Calculated properties

MoN₂Ti [P-6m2]; MACE-MPA-0 (machine-learned potential) (remark: without LO-TO splitting); top optical phonon: 514 cm⁻¹
InN₂Sc [P3m1]; PBEsol (remark: without LO-TO splitting); top optical phonon: 560 cm⁻¹
WMoN2 [P3m1]; PBEsol (remark: without LO-TO splitting); top optical phonon: 740 cm⁻¹
AuInSn [C2/m]; PBE (remark: without LO-TO splitting); top optical phonon: 121 cm⁻¹
In₂SSe [Pmn2₁]; PET-OMat-S+D3(BJ) (machine-learned potential) (remark: doubtful: it relaxed to a cell whose proportions differ from the given one's by over 8%; without LO-TO splitting); top optical phonon: 284 cm⁻¹
PbSiZr₂ [Pmn2₁]; PBE (remark: without LO-TO splitting); top optical phonon: 324 cm⁻¹
C₄TiW₂Zr [C2/m]; PET-OMAD-S (machine-learned potential) (remark: without LO-TO splitting); top optical phonon: 741 cm⁻¹
C₂SiZr [P6₃mc]; MACE-MPA-0 (machine-learned potential) (remark: without LO-TO splitting); top optical phonon: 659 cm⁻¹
InSSbTe₂ [R3m]; PET-OMat-S+D3(BJ) (machine-learned potential) (remark: without LO-TO splitting); top optical phonon: 212 cm⁻¹
AgCuAl2 [R3m]; SevenNet-0 (machine-learned potential) (remark: without LO-TO splitting); top optical phonon: 384 cm⁻¹
GeNi₂Si [Pmm2]; MACE-MPA-0 (machine-learned potential) (remark: without LO-TO splitting); top optical phonon: 323 cm⁻¹
Nb3CN2 [C2/m]; PET-OMat-S (machine-learned potential) (remark: without LO-TO splitting); top optical phonon: 688 cm⁻¹
CrMnTe2 [P4/mmm]; PBE (remark: without LO-TO splitting); top optical phonon: 167 cm⁻¹
NbO₅V [Pmn2₁]; SevenNet-l3i5 (machine-learned potential) (remark: without LO-TO splitting); top optical phonon: 946 cm⁻¹
Ga2CS [R3m]; PBE (remark: without LO-TO splitting); top optical phonon: 618 cm⁻¹
MnO₄V [Cmmm]; SevenNet-l3i5 (machine-learned potential) (remark: without LO-TO splitting); top optical phonon: 667 cm⁻¹
C₃HfTi₂ [P-3m1]; MACE-MPA-0 (machine-learned potential) (remark: without LO-TO splitting); top optical phonon: 644 cm⁻¹
Li4NF [I41/a]; PBEsol+D3 (remark: without LO-TO splitting); top optical phonon: 665 cm⁻¹
Ge₂Si₂TiW [F222]; SevenNet-l3i5 (machine-learned potential) (remark: without LO-TO splitting); top optical phonon: 370 cm⁻¹
MoNTi [Imma]; MACE-MPA-0 (machine-learned potential) (remark: without LO-TO splitting); top optical phonon: 520 cm⁻¹
GeSe₆Sn₂ [C2/m]; SevenNet-0+D3(BJ) (machine-learned potential) (remark: without LO-TO splitting); top optical phonon: 209 cm⁻¹
BiSbSe₂Te [R3m]; SevenNet-0+D3(BJ) (machine-learned potential) (remark: without LO-TO splitting); top optical phonon: 175 cm⁻¹ [measured: highest zone-centre phonon 186.6 cm⁻¹ (5 K, polarised Raman scattering)]
MnFe3 [C2/m]; MEAM (force field) (remark: without LO-TO splitting); top optical phonon: 247 cm⁻¹
AsIn₃NP [Cm]; MACE-MPA-0+D3(BJ) (machine-learned potential) (remark: without LO-TO splitting); top optical phonon: 479 cm⁻¹
TlBiSeTe [R3m]; PBEsol (remark: without LO-TO splitting); top optical phonon: 124 cm⁻¹
AsNbPTa [Pc]; PET-MAD-S 1.6 (machine-learned potential) (remark: without LO-TO splitting); top optical phonon: 356 cm⁻¹
AsGaInN [P3m1]; PET-OMAD-S (machine-learned potential) (remark: without LO-TO splitting); top optical phonon: 529 cm⁻¹
Cu₃Ni₂ [C2/m]; MACE-MPA-0 (machine-learned potential) (remark: without LO-TO splitting); top optical phonon: 244 cm⁻¹
Ni2GaSb [Pmn21]; PET-OMat-S (machine-learned potential) (remark: without LO-TO splitting); top optical phonon: 235 cm⁻¹
CdHgZn3S5 [R3m]; PET-OMat-S (machine-learned potential) (remark: without LO-TO splitting); top optical phonon: 321 cm⁻¹
Br₄ClCs₅ [I4/m]; PET-OMAD-S (machine-learned potential) (remark: without LO-TO splitting); top optical phonon: 100 cm⁻¹
Co₂Fe₃Ni [P-3m1]; SevenNet-l3i5 (machine-learned potential) (remark: without LO-TO splitting); top optical phonon: 261 cm⁻¹